Q: What does SevenNet-0 (machine-learned potential) give for HfN (P-6m2)?
A: The E_form is -1.49 eV/atom.
As measured, HfN (Fm-3m) has a formation enthalpy of -374 kJ/mol (298 K).

Task: estimate the PBE+D3(BJ) result for willemite-II Si3N4 (remark: doubtful: it includes the strain energy of another functional's geometry).
Answer: E_form -1.26 eV/atom
Experimentally, Si3N4 (P63) has a formation enthalpy of -828 kJ/mol (powder, 298.15 K, fluorine combustion calorimetry).

Task: estimate the DFT-PBE result for BaBeS2 (P3m1).
Answer: E_form -1.00 eV/atom

Task: estimate the PBE+U result for BaLu2Co2O7 (C2/m).
Answer: E_form -2.73 eV/atom

Task: estimate the DFT-PBE result for TiNbO4 (Cmmm).
Answer: E_form -2.81 eV/atom

Q: What does DFT (LDA) give for SrAl2ZrO6 (P4/mmm) (remark: doubtful: it includes the strain energy of another functional's geometry)?
A: The E_form is -3.36 eV/atom.

Task: estimate the SevenNet-l3i5 (machine-learned potential) result for HfSi3C2Ge2 (P3m1) (remark: doubtful: it includes the strain energy of another functional's geometry).
Answer: E_form 0.06 eV/atom

Task: estimate the DFT-PBE result for Ho3Fe6Ni2Ga (P63/mmc).
Answer: E_form -0.18 eV/atom

Task: estimate the PET-MAD-S 1.6 (machine-learned potential) result for NaSr2CBr (P4mm).
Answer: E_form -0.39 eV/atom

Task: estimate the DFT-r2SCAN result for Ti2Mo2CN (I-4m2).
Answer: E_form -0.66 eV/atom

Task: estimate the PET-OMat-S (machine-learned potential) result for L12 Ni3Al.
Answer: E_form -0.43 eV/atom
Measurements on it find a formation enthalpy of -162 kJ/mol (solution calorimetry).

Q: What does DFT-r2SCAN give for TaMo2N3 (P-6m2)?
A: The E_form is -0.67 eV/atom.

Q: What does WC give for Ba3Cu2As4 (C2/m) (remark: doubtful: it includes the strain energy of another functional's geometry)?
A: The E_form is -0.73 eV/atom.

Task: estimate the DFT-PBEsol result for SrNaInHg (P4/nmm).
Answer: E_form -0.32 eV/atom

Q: What does MACE-MPA-0 (machine-learned potential) give for Hf4Nb2CN5 (P-3m1)?
A: The E_form is -1.42 eV/atom.

Q: What does DFT-r2SCAN give for TaNb3P4 (Cc) (Cc order with 50% unlike pairs)?
A: The E_form is -1.08 eV/atom.

Q: What does DFT-PBE give for ScNaSn (F-43m)?
A: The E_form is 0.17 eV/atom.

Q: What does DFT-PBEsol give for ordered In0.6Al0.4P0.4As0.6 (R3m)?
A: The E_form is -0.29 eV/atom.

Q: What does DFT-PBE give for Re2FeCo20B6 (Fm-3m)?
A: The E_form is -0.20 eV/atom.

Task: estimate the DFT-PBEsol result for Sr2Cd4TlIn (R-3m).
Answer: E_form -0.25 eV/atom

Q: What does DFT-PBE give for Sr2TiSnO6 (Fm-3m)?
A: The E_form is -2.68 eV/atom.

Task: estimate the DFT-PBEsol result for Nb3ZrC2 (Cm).
Answer: E_form -0.56 eV/atom

Q: What does AM05 give for HfSiC2 (P3m1) (remark: doubtful: it includes the strain energy of another functional's geometry)?
A: The E_form is -0.06 eV/atom.

Q: What does DFT-PBEsol give for PtAg3 (Cmmm)?
A: The E_form is 0.02 eV/atom.